Computed values

1. Sm5AgS8 (I-4): DFT (r2SCAN) formation enthalpy -2.1 eV per atom
2. PrRhSi (P213): DFT (r2SCAN) formation enthalpy -1.0 eV per atom
3. Ba3PtO (Pnma): r2SCAN+rVV10 formation enthalpy -1.5 eV per atom
4. CsCl-type MgPd (Pm-3m): DFT (r2SCAN) formation enthalpy -0.7 eV per atom
5. SrPbF4 (P4/nmm): r2SCAN+rVV10 formation enthalpy -3.4 eV per atom
6. Ba2ZnAsN (P21/m): r2SCAN+rVV10 formation enthalpy -1.0 eV per atom
7. Heusler Pd2MnGe (Fm-3m): DFT (r2SCAN) formation enthalpy -0.4 eV per atom
8. Th2Ge2Te (I4/mmm): r2SCAN+rVV10 formation enthalpy -0.9 eV per atom
9. LaNiIn4 (Cmcm): DFT (r2SCAN) formation enthalpy -0.5 eV per atom
10. TaCoNi2 (Ama2): DFT (r2SCAN) formation enthalpy -0.3 eV per atom
11. LiBaBi (P63/mmc): r2SCAN+rVV10 formation enthalpy -1.0 eV per atom
12. NaBa2 (I4/mmm): DFT-PBE formation enthalpy 0.0 eV per atom
13. AlB2-type magnesium diboride: DFT-PBE formation enthalpy -0.1 eV per atom [experiment: formation enthalpy = -55.66 kJ/mol (calorimetry)]
14. Cu2CdO4 (Fddd): DFT (r2SCAN) formation enthalpy -0.8 eV per atom
15. RhSn (Pm-3m): r2SCAN+rVV10 formation enthalpy -0.3 eV per atom
16. LiMgPd (P4mm): DFT (r2SCAN) formation enthalpy -0.4 eV per atom
17. TiNi6Si (Fm-3m): DFT (r2SCAN) formation enthalpy -0.4 eV per atom
18. YScPd2 (Fm-3m): DFT-PBE formation enthalpy -0.9 eV per atom
19. Zn3H4Te3 (R-3c): DFT (r2SCAN) formation enthalpy -0.2 eV per atom
20. RbGe2F5 (Ima2): r2SCAN+rVV10 formation enthalpy -2.4 eV per atom
21. RbYZnSe3 (Cmcm): DFT (r2SCAN) formation enthalpy -1.6 eV per atom
22. Ca2ZrTiO6 (R3): DFT (r2SCAN) formation enthalpy -3.5 eV per atom
23. Y7S8 (Fm-3m): r2SCAN+rVV10 formation enthalpy -2.4 eV per atom
24. K2SnO2 (P212121): DFT (r2SCAN) formation enthalpy -1.6 eV per atom